Calculated properties

Substitutional Al on the Ga site (Al_Ga) in Zr4GaSb [P4/mcc] (1 in every 4 substituted) was studied in r2SCAN, where its D(E) averaged from about 0.4 eV below to about 0.4 eV above EF equals 0.638 states/eV per atom.
Within rVV10, a 2D sheet of orthorhombic tungsten telluride (2-layer) is found to have a work function of 4.6 eV. Measurements on WTe2 (Pmn21) find a work function of 4.9 eV ((001) face, laser ARPES).
A sheet of CaPS3 [C2/m] (1 layer) was studied in MS-B86bl, where its fraction of incident light absorbed by the unsupported film at 589 nm equals 0.000 % and its fraction of incident light absorbed by the unsupported film at 193 nm equals 13.40 %.
Substitutional Cr on the Fe site (Cr_Fe) in Fe4PtPd [F-43m] (1 in every 16 substituted) was studied in PET-OMat-S (machine-learned potential), where its substitution energy E_sub equals 0.1 eV.